First-principles data

TiNbO4 (No. 119)
functional: DFT-HSE06
maximum spin magnetic moment on a single atom: 0.622 Bohr magnetons

iron platinum (No. 221)
functional: DFT (LDA)
remark: not the ground state
heat of formation: 0.1 eV atom⁻¹
measured: FePt (P4/mmm): formation enthalpy -0.2384 eV/atom (high-temperature direct synthesis calorimetry)

HfVSe4 (No. 14)
functional: DFT-PBEsol
volume: 21 A^3/atom

ordered In0.5Ga0.5Te (No. 187), biaxial ε∥ = -0.8%, (0001) plane
functional: PBE+D3(BJ)
E_strained − E_unstrained: 1.112 meV atom⁻¹
average in-plane stress (tensile positive): -0.602 GPa

TiZr2O6 (No. 71), under 7.5 GPa pressure
functional: DFT (LDA)
a: 3.486 Å
length of lattice vector b: 4.903 Å
unit-cell parameter c: 10.33 Å
mass density: 6.139 g/cm^3
⟨dNN⟩: 2.081 Å
shortest center-to-vertex distance in the Ti coordination polyhedron: 2.055 Å

cubic perovskite caesium cadmium fluoride
functional: DFT-r2SCAN
volume: 18 A^3/atom

ScAl3O6 (No. 146), same cell size and shape as GaAl3O6
functional: DFT-HSE06
theoretical minimum direct band gap: 7.530 eV

Ru2Nb3N5 (R-3m)
functional: DFT-r2SCAN
DOS near EF (about ±0.2 eV): 0.291 states/eV per atom

Mg2ZrO4 (No. 74)
functional: DFT-PBEsol
a: 6.049 Å
length of lattice vector b: 6.300 Å
unit-cell parameter c: 8.659 Å
mass density: 4.103 g/cm^3
⟨dNN⟩: 2.037 Å

BaWO3 (No. 221)
functional: PET-OMAD-S (machine-learned potential)
longitudinal wave velocity of the polycrystalline aggregate: 5.750 km s⁻¹
polycrystalline transverse sound velocity: 2.925 km s⁻¹
Debye temperature from elastic constants: 414.3 K

tungsten(IV) selenide, 2D form, both in-plane lattice constants changed by -1%
functional: DFT-PBEsol
E_strained − E_unstrained: 3.085 meV atom⁻¹
avg. in-plane σ2D (tension > 0): -1.599 N/m

Ga2AlN3 (P3m1), P3m1 order with 17% unlike pairs
functional: revPBE
theoretical band gap: 2.5 eV
measured: Ga2AlN3 (alloy, P63mc): band gap 4.09 eV (film, photoluminescence peak)

TiNiGe (No. 62), biaxial ε∥ = -1.2%, (010) plane
functional: DFT-PBEsol
E_strained − E_unstrained: 3.974 meV atom⁻¹
average in-plane stress (tensile positive): -3.450 GPa

WSiC2 (No. 156), biaxial ε∥ = +1.5%, (0001) plane
functional: PET-OMat-S (machine-learned potential)
remark: without LO-TO splitting
highest phonon wavenumber at q = 0 (without LO–TO splitting): 736 1/cm

α-elemental tin (No. 227)
functional: DFT-PBEsol
remark: without LO-TO splitting
highest phonon wavenumber at q = 0 (without LO–TO splitting): 184 1/cm
measured: Sn (diamond cubic (alpha-Sn), Fd-3m): highest zone-centre phonon 198 cm⁻¹ (film, 300 K, Raman spectroscopy)

CoNiTe2 (No. 164), +1% [0001] uniaxial strain
functional: DFT-PBEsol
softest optical mode frequency at q = 0 (negative if unstable): 97.84 1/cm